Simulation summary

- Sm₃(BO₃)S₃ in P1̄: HSE06 (remark: 4f levels left out) calculated minimum direct band gap 2.38 eV
- RbK5O3 in I-4m2: r2SCAN density 2.71 g/cm³, formation energy ΔE_cp relative to the most competing phases 35 meV/atom, cohesive energy 2.62 eV per atom
- LiCuO in I4/mmm: G0W0 with the Bethe-Salpeter equation (from r²SCAN) (remark: estimated for the indirect exciton, with the direct one at 2.06 eV) calculated E_g^opt (G0W0+BSE) 1.30 eV
- SrCa2Zn3Pb3 in P3m1: r2SCAN shear modulus of elasticity 23 GPa, elastic modulus (E) 57 GPa
- CuNbS₃ in P2₁/m: r²SCAN+rVV10 density 4.32 g/cm³, formation energy ΔE_cp relative to the most competing phases 53 meV/atom, cohesive energy 4.87 eV per atom
- KTaB₂O₆ in Pmn2₁: PBE average volume per atom 14.1 Å³/atom
- KCaInSb₂ in Cmme: r²SCAN+rVV10 average volume per atom 37.2 Å³/atom
- CuSe2O5 in C2/c: r2SCAN average volume per atom 15.7 Å³/atom; vs experiment: volume = 13.97 Å³/atom (292 K, diffraction)
- Na₂TiF₆ in P3̄1c: r2SCAN E_form -3.45 eV per atom
- GdRhBi in Pnma: PBE average volume per atom 23.2 Å³/atom
- Cs₂CdGeTe₄ in I4̄2m: r2SCAN average volume per atom 39.5 Å³/atom
- double perovskite LiLa₂ReO₆: PBE average volume per atom 12.8 Å³/atom
- TaOsIrSi in P63mc: r2SCAN average volume per atom 15.3 Å³/atom
- BaMn(BO₃)₂ in R3̄: r2SCAN E_form -2.62 eV per atom
- Hg₃O(SO₄) in Cm: r2SCAN density 7.62 g/cm³, formation energy ΔE_cp relative to the most competing phases 60 meV/atom, cohesive energy 2.91 eV per atom
- MgHfF₆ in P4₂/m: r2SCAN net spin moment 0.00 μB per atom
- Mn₂VO₄ in Cmc2₁: r2SCAN net spin moment 0.00 μB per atom
- K₃Sn₅Cl₃F₁₀ in Cmcm: r²SCAN+rVV10 density 4.07 g/cm³, formation energy ΔE_cp relative to the most competing phases -11 meV/atom, cohesive energy 3.99 eV per atom
- double perovskite Ba₂ScSbO₆: r2SCAN clamped-ion permittivity ε_∞ computed with the r2SCAN functional 4.20
- KNi₂S₃ in P3̄m1: r²SCAN+rVV10 net spin moment 0.00 μB per atom
- Ca₃WO₆ in P3̄1c: r²SCAN+U density 4.67 g/cm³, formation energy ΔE_cp relative to the most competing phases 38 meV/atom
- LiAgFeF₆ in P4₂nm: r²SCANh E_form -2.36 eV per atom
- MnCrF₆ in P1̄: r2SCAN density 3.88 g/cm³, cohesive energy 4.44 eV per atom
- Ba₂TiReO₆ in Fm3̄m: HSE06 density 7.81 g/cm³